Relaxed structures from a DFT study of C on W's site in WS2 (P63/mmc)

They can include metastable forms and reference structures, such as a clean host or a free molecule. Learned potentials proposed many of the starting structures, and made any amorphous part.

A periodic cell (CS36W17), relaxed in DD-RSH-CAM:
54
Lattice="9.5115 0 0 4.7557 8.2372 0 0 0 12.4942" pbc="T T T"
S 7.867 0.786 1.432
S 6.417 3.656 1.537
S 4.704 0.919 1.603
S 3.173 3.636 1.605
S 9.553 3.742 1.585
S 4.831 6.361 1.579
S 11.1 6.383 1.558
S 7.915 6.479 1.578
S 1.176 1.143 2.056
W 6.419 1.795 3.006
W 12.713 7.26 3.048
W 4.806 4.511 3.122
W 8.017 4.605 3.102
W 11.118 4.596 3.145
W 9.541 7.312 3.124
W 3.182 1.865 3.206
W 6.373 7.269 3.221
C 9.833 0.793 3.577
S 8.257 0.978 4.404
S 4.877 0.92 4.641
S 6.459 3.593 4.611
S 3.22 3.677 4.705
S 9.546 3.726 4.656
S 4.757 6.306 4.696
S 7.996 6.394 4.706
S 11.16 6.457 4.681
S 1.618 0.867 4.797
S 3.173 1.84 7.838
S 6.345 1.84 7.841
S 9.508 1.844 7.842
S 4.76 4.585 7.84
S 7.929 4.586 7.839
S 11.095 4.588 7.836
S 6.342 7.329 7.841
S 9.514 7.333 7.84
S 12.684 7.335 7.839
W 1.589 0.931 9.386
W 4.762 0.93 9.389
W 7.933 0.93 9.394
W 3.175 3.676 9.386
W 6.349 3.675 9.39
W 9.518 3.678 9.39
W 4.762 6.421 9.389
W 7.933 6.421 9.389
W 11.104 6.421 9.388
S 3.169 1.841 10.936
S 6.341 1.84 10.941
S 9.515 1.843 10.941
S 4.755 4.584 10.937
S 7.93 4.588 10.94
S 11.099 4.587 10.938
S 6.341 7.336 10.937
S 9.514 7.333 10.938
S 12.684 7.33 10.939

A periodic cell (CS36W17, charge -2), relaxed in DD-RSH-CAM with forces of up to 0.11 eV/Å left:
54
Lattice="9.5115 0 0 4.7557 8.2372 0 0 0 12.4942" pbc="T T T"
S 7.808 0.87 1.433
S 1.69 0.877 1.458
S 4.758 0.902 1.506
S 3.137 3.69 1.54
S 6.38 3.709 1.533
S 7.978 6.344 1.55
S 11.062 6.349 1.538
S 4.768 6.428 1.511
S 9.52 3.041 2.204
W 3.209 1.858 3.042
W 6.294 1.871 3.03
W 6.351 7.333 3.023
W 12.671 7.318 3.023
W 4.752 4.601 3.076
W 9.517 7.318 3.09
W 7.911 4.583 3.175
W 11.105 4.582 3.174
C 9.512 2.119 3.855
S 1.42 1.075 4.42
S 8.094 1.081 4.396
S 4.769 0.929 4.625
S 3.21 3.67 4.64
S 6.303 3.673 4.638
S 4.763 6.454 4.593
S 7.899 6.477 4.649
S 11.133 6.472 4.665
S 9.503 3.676 4.807
S 3.168 1.822 7.816
S 6.343 1.821 7.816
S 9.51 1.819 7.821
S 4.755 4.571 7.814
S 7.923 4.573 7.816
S 11.099 4.573 7.816
S 6.339 7.321 7.816
S 9.512 7.319 7.816
S 12.682 7.32 7.816
W 1.59 0.914 9.374
W 4.76 0.915 9.369
W 7.93 0.913 9.375
W 3.175 3.658 9.366
W 6.344 3.658 9.366
W 9.515 3.658 9.364
W 4.76 6.405 9.367
W 7.929 6.407 9.368
W 11.102 6.407 9.369
S 3.171 1.827 10.923
S 6.342 1.826 10.924
S 9.511 1.828 10.927
S 4.756 4.569 10.919
S 7.927 4.568 10.918
S 11.094 4.569 10.918
S 6.342 7.316 10.924
S 9.511 7.316 10.921
S 12.682 7.315 10.926

A periodic cell (CS36W17, charge -1, net moment 3 μB), relaxed in DD-RSH-CAM with forces of up to 0.11 eV/Å left:
54
Lattice="9.5115 0 0 4.7557 8.2372 0 0 0 12.4942" pbc="T T T"
S 4.774 0.904 1.527
S 3.144 3.649 1.525
S 6.358 3.659 1.532
S 4.758 6.413 1.533
S 7.936 6.43 1.515
S 11.098 6.443 1.524
S 1.584 0.911 1.581
S 8.005 0.959 1.64
S 9.509 3.696 1.573
W 3.177 1.806 3.053
W 6.338 1.833 3.075
W 4.743 4.562 3.075
W 7.91 4.609 3.07
W 11.08 4.607 3.054
W 6.333 7.284 3.08
W 9.508 7.323 3.09
W 12.695 7.302 3.085
C 9.512 1.835 4.286
S 4.76 0.917 4.638
S 1.49 0.953 4.627
S 8.026 0.965 4.647
S 9.503 3.568 4.625
S 3.149 3.651 4.593
S 6.34 3.669 4.613
S 4.759 6.38 4.63
S 11.097 6.415 4.645
S 7.929 6.414 4.657
S 3.168 1.829 7.806
S 6.342 1.829 7.807
S 9.511 1.831 7.812
S 4.754 4.575 7.806
S 7.927 4.575 7.807
S 11.094 4.575 7.807
S 6.34 7.323 7.807
S 9.511 7.323 7.806
S 12.682 7.323 7.806
W 1.59 0.919 9.36
W 4.76 0.921 9.356
W 7.931 0.919 9.36
W 3.174 3.664 9.357
W 6.346 3.665 9.357
W 9.516 3.666 9.361
W 4.76 6.411 9.356
W 7.93 6.411 9.357
W 11.102 6.411 9.356
S 3.17 1.829 10.911
S 6.342 1.829 10.91
S 9.511 1.83 10.912
S 4.755 4.575 10.906
S 7.925 4.576 10.909
S 11.096 4.577 10.91
S 6.34 7.322 10.909
S 9.512 7.322 10.905
S 12.682 7.322 10.91

A periodic cell (CS36W17, charge -1, net moment 1 μB), relaxed in DD-RSH-CAM with forces of up to 0.29 eV/Å left:
54
Lattice="9.5115 0 0 4.7557 8.2372 0 0 0 12.4942" pbc="T T T"
S 4.769 0.908 1.519
S 3.153 3.653 1.521
S 6.361 3.657 1.525
S 4.76 6.418 1.531
S 7.932 6.427 1.512
S 11.103 6.437 1.518
S 1.565 0.913 1.583
S 7.988 0.947 1.601
S 9.502 3.678 1.578
W 3.17 1.816 3.048
W 11.084 4.598 3.048
W 6.336 1.837 3.064
W 4.756 4.571 3.067
W 7.916 4.607 3.063
W 6.337 7.292 3.078
W 9.513 7.325 3.085
W 12.696 7.3 3.079
C 9.512 1.839 4.357
S 4.758 0.919 4.631
S 1.489 0.952 4.645
S 3.163 3.657 4.589
S 6.336 3.666 4.611
S 4.757 6.378 4.629
S 11.096 6.41 4.642
S 8.025 0.966 4.653
S 9.502 3.573 4.65
S 7.936 6.415 4.653
S 3.167 1.829 7.807
S 6.343 1.83 7.808
S 9.511 1.831 7.816
S 4.755 4.575 7.806
S 7.927 4.575 7.809
S 11.094 4.574 7.808
S 6.34 7.324 7.808
S 9.511 7.323 7.807
S 12.682 7.325 7.807
W 1.589 0.919 9.361
W 4.76 0.921 9.356
W 7.931 0.919 9.362
W 3.174 3.664 9.356
W 6.346 3.664 9.357
W 9.515 3.666 9.362
W 4.759 6.41 9.356
W 7.93 6.411 9.357
W 11.102 6.411 9.355
S 3.171 1.83 10.909
S 6.341 1.829 10.91
S 9.511 1.83 10.914
S 4.755 4.575 10.905
S 7.925 4.576 10.909
S 11.098 4.577 10.909
S 6.34 7.321 10.909
S 9.513 7.322 10.905
S 12.682 7.321 10.909

A periodic cell (CS36W17, charge -1, net moment 1 μB), relaxed in HSE06 with forces of up to 0.23 eV/Å left:
54
Lattice="9.5115 0 0 4.7557 8.2372 0 0 0 12.4942" pbc="T T T"
S 7.795 0.818 1.413
S 6.352 3.695 1.548
S 4.649 0.935 1.563
S 3.112 3.666 1.6
S 9.478 3.754 1.591
S 4.768 6.401 1.575
S 11.028 6.402 1.564
S 7.855 6.499 1.582
S 1.149 1.176 2.03
W 6.321 1.82 3.014
W 12.641 7.302 3.035
W 4.737 4.552 3.118
W 7.932 4.631 3.104
W 11.066 4.619 3.147
W 9.473 7.348 3.122
W 3.146 1.874 3.192
W 6.319 7.312 3.211
C 9.768 0.844 3.541
S 8.185 1.046 4.355
S 6.375 3.634 4.614
S 4.806 0.941 4.666
S 3.151 3.707 4.694
S 9.481 3.753 4.669
S 4.689 6.359 4.682
S 7.928 6.42 4.698
S 11.095 6.484 4.665
S 1.556 0.926 4.769
S 3.174 1.841 7.827
S 6.349 1.839 7.83
S 9.509 1.845 7.832
S 4.76 4.585 7.827
S 7.931 4.586 7.828
S 11.097 4.588 7.826
S 6.343 7.33 7.828
S 9.516 7.332 7.829
S 12.685 7.337 7.829
W 1.59 0.931 9.374
W 4.764 0.931 9.377
W 7.934 0.93 9.385
W 3.176 3.677 9.375
W 6.35 3.676 9.377
W 9.518 3.678 9.379
W 4.762 6.421 9.375
W 7.934 6.421 9.377
W 11.105 6.421 9.377
S 3.17 1.841 10.922
S 6.342 1.842 10.929
S 9.517 1.843 10.93
S 4.757 4.587 10.924
S 7.93 4.589 10.929
S 11.1 4.588 10.927
S 6.342 7.336 10.924
S 9.514 7.334 10.925
S 12.686 7.33 10.928

A periodic cell (CS36W17, charge -1, net moment 1 μB), relaxed in DD-RSH-CAM with forces of up to 0.21 eV/Å left:
54
Lattice="9.5115 0 0 4.7557 8.2372 0 0 0 12.4942" pbc="T T T"
S 7.799 0.819 1.41
S 6.351 3.695 1.545
S 4.651 0.936 1.563
S 3.111 3.666 1.599
S 9.479 3.755 1.586
S 4.77 6.4 1.572
S 11.03 6.403 1.562
S 7.855 6.499 1.58
S 1.146 1.178 2.03
W 6.324 1.821 3.014
W 12.643 7.301 3.034
W 4.736 4.551 3.119
W 7.931 4.63 3.104
W 11.064 4.62 3.147
W 9.474 7.348 3.122
W 3.144 1.872 3.193
W 6.318 7.311 3.212
C 9.769 0.846 3.542
S 8.188 1.049 4.356
S 6.374 3.634 4.617
S 4.807 0.942 4.668
S 3.15 3.706 4.696
S 9.481 3.754 4.673
S 4.689 6.357 4.685
S 7.929 6.42 4.699
S 11.097 6.486 4.668
S 1.555 0.927 4.771
S 3.174 1.841 7.824
S 6.348 1.839 7.827
S 9.508 1.844 7.83
S 4.76 4.585 7.825
S 7.93 4.585 7.825
S 11.096 4.588 7.823
S 6.343 7.33 7.826
S 9.516 7.332 7.826
S 12.684 7.336 7.826
W 1.59 0.931 9.373
W 4.764 0.93 9.377
W 7.934 0.93 9.384
W 3.176 3.677 9.375
W 6.35 3.676 9.377
W 9.518 3.678 9.379
W 4.762 6.421 9.375
W 7.933 6.421 9.376
W 11.105 6.421 9.377
S 3.17 1.841 10.925
S 6.342 1.842 10.931
S 9.517 1.843 10.932
S 4.757 4.586 10.926
S 7.93 4.589 10.931
S 11.099 4.587 10.93
S 6.342 7.335 10.926
S 9.514 7.333 10.928
S 12.686 7.329 10.93
